Calculated properties

t-BaSnF4 | PBE+D3(BJ) | lowest optical phonon at the zone centre (negative if imaginary) 35.66 cm⁻¹ | mean electronic relative permittivity 3.163 | long-wavelength refractive index (mean over directions) 1.778 | birefringence (extraordinary less ordinary index) -0.108
monoclinic PbGeI4 in C2/m | WC | electron effective mass 0.37 m_e
TaNbC2 in R-3m, +3.6% biaxial strain in the (0001) plane | DFT-LDA | calculated band gap 0.00 eV
hexagonal InS in P63/mmc, in the unit cell of InSe | vdW-DF-cx | calculated smallest direct gap 0.365 eV [experiment: unstrained InS (orthorhombic, Pnnm): smallest direct gap 2.58 eV (single crystal, 10 K, optical absorption)]
Y2TiSiO7 in Cm | MACE-MPA-0 (machine-learned potential) | shear modulus (Hill average) 39.09 GPa | Young's modulus (Hill average) 105.1 GPa | Poisson's ratio (Hill average) 0.345 | longitudinal speed of sound in a polycrystal 6.539 km/s | transverse speed of sound in a polycrystal 3.185 km/s | elastic Debye temperature 438.6 K
tetragonal HfSnO4 in I41/a, at a pressure of 12 GPa | HSE06@PBE | calculated band gap 5.23 eV
rhombohedral ordered AlP0.5Sb0.5 in R3m | PET-OMAD-S (machine-learned potential) | lowest optical phonon at the zone centre (negative if imaginary) 69.41 cm⁻¹
triclinic HfGeZr2O8 in P1 | PET-MAD-S 1.6 (machine-learned potential) | volume 11.2 Å³/atom
tetragonal Pb2SnTiO6 in P4mm | MACE-MPA-0 (machine-learned potential) | shear modulus (Hill average) 31.40 GPa | Young's modulus (Hill average) 82.77 GPa | elastic constant C11 166.4 GPa | elastic constant C12 84.49 GPa | elastic constant C13 50.43 GPa | elastic constant C33 69.69 GPa
orthorhombic ordered Hf0.25Zr0.75N in Cmmm, under +3.38% shear between [100] and [001] | DFT (r2SCAN) | mean distance to the nearest neighbour 2.236 Å | shortest distance from Zr to its first shell of neighbours 2.247 Å | longest distance from Zr to its first shell of neighbours 2.369 Å
trigonal HfZrSnS6 in P3m1, (0001)-plane biaxial strain: -2% | PBE+D3(BJ) | hole mass (harmonic mean over directions) 0.373 m_e | energy relative to the unstrained cell 9.763 meV/atom | mean in-plane stress, positive in tension -3.556 GPa
Sc2InGaO6 in P-6m2 | DFT (r2SCAN) (remark: doubtful) | hole mass (harmonic mean over directions) 1.219 m_e
tetragonal GaSb in I-4m2, -2.25% uniaxial deformation along [110] | PET-MAD-S 1.6 (machine-learned potential) | volume 23.2 Å³/atom
wurtzite AlP | DFT-LDA | calculated smallest direct gap 2.346 eV [experiment: AlP (F-43m): smallest direct gap 3.62 eV (experimental value from Madelung's handbook)]
CeNi4Cd in F-43m, +1.5% uniaxial strain along [001], other dimensions held | DFT (r2SCAN) | calculated band gap 0.00 eV
D019 Ti3Ga in P63/mmc, +0.75% biaxial strain in the (0001) plane | PET-OMat-S (machine-learned potential) | volume 16.5 Å³/atom [experiment: unstrained Ti3Ga (P63/mmc): volume 16.54 Å³/atom (diffraction)]